Crystal  Space group  Case  Theory  Remark  Result  lab value
Ga7AlN5As3  P3m1  under biaxial strain of -3% in the (0001) plane  PBEsol  without LO-TO splitting  highest phonon wavenumber at q = 0 (without LO–TO splitting) 616 1/cm  -
cuprous nitride  Pm-3m  -1.5% [111] uniaxial strain  OFR2  -  strain energy 0.591 meV/atom; uniaxial normal stress (compression negative) -0.830 GPa  -
ScAgO2  P63/mmc  at 12 GPa  PBEsol  -  average volume per atom 13 Å³/atom  -
NbMo5PtAg intermetallic  Pmm2  -  PBEsol  -  lowest Γ-point phonon frequency excluding acoustic modes (imaginary reported as negative) 89.66 1/cm  -
IrRhAl2 intermetallic  Cmme  -  r2SCAN+D3(BJ)  -  average volume per atom 14 Å³/atom  -
TiCuAl4  Amm2  -  HSE06  -  electronic DOS in a window of about ±0.2 eV centered on the Fermi energy 0.225 states/eV per atom  -
Cu2In intermetallic  Cmcm  under biaxial strain of +1.5% in the (001) plane  PBEsol+D3(BJ)  -  electronic DOS in a window of about ±0.2 eV centered on the Fermi energy 0.272 states/eV per atom; strain energy 2.474 meV/atom; average in-plane stress (tensile positive) 1.840 GPa  -
SrCaPt2Ga2 intermetallic  P-3m1  -  PBEsol  -  c-axis resistivity scaling figure of merit (ρ0λ) 44.35 10⁻¹⁶ Ω m²  -
BaPdO3  P63mc  -  B3PW91  -  theoretical energy gap 3.6 eV  -
Sn3Si5 (tin silicide)  R3m  P = 2 GPa  r2SCAN  -  volumetric strain -2.685 %  -
Ru2AuAl3 intermetallic  Cmmm  -  LAK  -  electronic DOS in a window of about ±0.2 eV centered on the Fermi energy 0.172 states/eV per atom  -
Ti2Ni3  C2/m  -  MACE-MPA-0 (machine-learned potential)  -  Hill-averaged shear modulus GH 54.22 GPa; Young's modulus (Voigt–Reuss–Hill average) 144.2 GPa; Voigt-Reuss-Hill Poisson ratio ν_VRH 0.330; longitudinal wave velocity of the polycrystalline aggregate 5.510 km/s; transverse sound velocity vt of the polycrystalline aggregate 2.778 km/s; Debye temperature (elastic) 395.9 K  -
Hf3TiP4 (hafnium titanium phosphide)  P3m1  P = 5 GPa  BLYP  -  electronic DOS in a window of about ±0.2 eV centered on the Fermi energy 0.325 states/eV per atom  -
sodium hexafluoroantimonate(V)  R-3  lattice parameters set to NaBiF6 values  PBE0@PBE  -  theoretical energy gap 8.5 eV  -
β-silicon nitride  P6_3/m  -  GFN1-xTB (tight binding)  -  theoretical energy gap 4.9 eV  Si3N4 (Fd-3m): band gap = 4.85 eV (powder, soft X-ray emission and absorption)
CaZnAsCl  R-3m  -  LDA  without LO-TO splitting  highest phonon wavenumber at q = 0 (without LO–TO splitting) 283 1/cm  -
c-boron nitride  -  strained +2.25% in shear between [110] and [001]  sX-LDA  -  theoretical energy gap 5.5 eV  unstrained BN (cubic, F-43m): band gap = 6.5 eV (300 K)
Dy4Ni4BiSb3 (dysprosium nickel bismuth antimonide)  P-43m  -  HSE06  doubtful  electronic DOS in a window of about ±0.4 eV centered on the Fermi energy 0.976 states/eV per atom  -
InAl3PAs3  Pmm2  -3% [010] uniaxial strain  PBEsol  -  average volume per atom 23 Å³/atom  -
In4GaP5  R3m  -  PET-MAD-S 1.6 (machine-learned potential)  without LO-TO splitting  highest phonon wavenumber at q = 0 (without LO–TO splitting) 365 1/cm  -
boron arsenide  P6_3/mmc  -  r2SCAN+SOC  -  electronic DOS in a window of about ±0.2 eV centered on the Fermi energy 0.301 states/eV per atom; mean magnitude of the group velocity on the Fermi surface 11.73 10⁵ m/s  -
Ti2N2O  C2/m  -  HSE06  doubtful: two programs disagree under PBEsol  ΔHf -2.0 eV/atom  -
Sr6SiGeO2  Imm2  P = 1 GPa  r2SCAN  without LO-TO splitting  highest phonon wavenumber at q = 0 (without LO–TO splitting) 362 1/cm  -
V4Rh intermetallic  I4/m  -  HSE06  -  electronic DOS in a window of about ±0.2 eV centered on the Fermi energy 0.480 states/eV per atom  -
Fe2AlSi (iron aluminum silicide)  P4/mmm  -  MACE-MPA-0 (machine-learned potential)  without LO-TO splitting  highest phonon wavenumber at q = 0 (without LO–TO splitting) 326 1/cm  -
Pb2Zn3CdO6 (lead zinc cadmium oxide)  C2  -  r2SCAN  -  theoretical lowest direct bandgap 1.990 eV  -
SrRhSi  P4/nmm  -  rev-vdW-DF2  -  electronic DOS in a window of about ±0.2 eV centered on the Fermi energy 0.504 states/eV per atom  -
InGaPBi  P3m1  -  HSE06  -  average volume per atom 29 Å³/atom  -
Mg2Ge4Te3Se3  Cm  -  PBEsol  -  average nearest-neighbor distance around Te (CN = 6) 2.926 angstrom  -
K2CdHgSb2  P-6m2  -  SCAN  -  average volume per atom 34 Å³/atom  -
CsLi2Sb  R-3m  -  PBEsol  -  lowest Γ-point phonon frequency excluding acoustic modes (imaginary reported as negative) 33.43 1/cm; mean phonon thermal conductivity κph at a temperature of 300 K 1.139 W/mK; phonon thermal conductivity perpendicular to the c-axis at 300 K 1.493 W/mK; lattice thermal conductivity in the c direction at 300 K 0.431 W/mK; κl,avg (300 K, no isotope scattering) 1.172 W/mK  -
KZnP (potassium zinc phosphide)  P-6m2  -  PBEsol  -  ΔHf -0.4 eV/atom  -